With PBEsol, we obtain for YInSnMoS₈ [I4̄m2] a density of 3.781 g/cm³, a mean distance to the nearest neighbour of 2.358 Å, a lattice constant a of 8.661 Å, a lattice constant c of 7.902 Å and a mean distance from the Sn site to its 4 nearest neighbours of 2.424 Å. Calculations on AuCu3-type LaBi₃ with PET-MAD-S 1.6 (machine-learned potential) yield an elastic constant C11 of 54.29 GPa, an elastic constant C12 of 60.94 GPa and an elastic constant C44 of 15.32 GPa. Calculations on HfSi₅N₈ [I4̄] (-0.8% uniaxial strain along [001]) with GFN1-xTB (tight binding) yield a volume of 11.0 Å³ per atom. Calculations on a two-dimensional (2D) nanosheet of Al₂SeS (+3% biaxial strain in its plane) with HSE06 yield an ionization potential of 6.43 eV. Calculations on CdZnSSe [P6̄m2] (on the lattice of PbZnSSe) with LDA (remark: doubtful: the gap is so narrow that the bands may be crossed or inverted) yield a computed smallest direct gap of 0.315 eV. Measurements on Cd0.5Zn0.5S0.5Se0.5 (wurtzite, P63mc) find a band gap of 2.43 eV (film, 300 K, optical transmission). With PBEsol, we obtain for B2 AgGd [Pm-3m] a net magnetic moment of 3.59 μB per atom. Calculations on Au₃Cu₅Sn₈ [Pm] with PBEsol yield a lattice constant a of 7.255 Å, a lattice constant b of 4.215 Å, a lattice constant c of 10.39 Å, a density of 9.709 g/cm³, a mean distance to the nearest neighbour of 2.611 Å and a β of the conventional cell of 90.08 °. With PBE, we obtain for ScN [P6₃/mmc] (+0.75% biaxial strain in the (0001) plane) a hole mass (harmonic mean over directions) of 0.345 m_e, an energy relative to the unstrained cell of 1.414 meV/atom and a mean in-plane stress, positive in tension of 2.357 GPa. With LDA, we obtain for PtTe₂ [P3̄m1] a volume of 23.7 Å³ per atom. Experimentally, it has a volume of 24.43 Å³/atom (diffraction). Calculations on CoCuGe₂ [Pnnm] with RPBE yield a formation energy of -0.02 eV per atom. Calculations on Sr₅Ge₃H [I4/mcm] with r2SCAN (remark: doubtful: it includes the strain energy of another functional's geometry) yield a formation energy of -0.67 eV per atom. Calculations on SnSiO4 [F-43m] (at 1 GPa) with RPBE yield a mean electron effective mass of 0.49 electron masses. With LDA, we obtain for HfTe₂ [P3̄m1] a density of states within about 0.2 eV of the Fermi level of 0.305 states/eV per atom and a mean Fermi velocity of 5.516 10⁵ m/s. With HSE06@PBE, we obtain for BaHf₂O₅ [C2/m] (+1.5% uniaxial strain along [010]) a computed smallest direct gap of 5.524 eV. Calculations on Ag2In2SSe3 [C2] (-2.25% uniaxial strain along [100], other dimensions held) with PBE yield an energy relative to the unstrained cell of 2.704 meV/atom and a uniaxial stress, positive in tension of -1.312 GPa. Calculations on Cd₅HgTe₆ [C2/m] with PBE yield a volume of 30.2 Å³ per atom.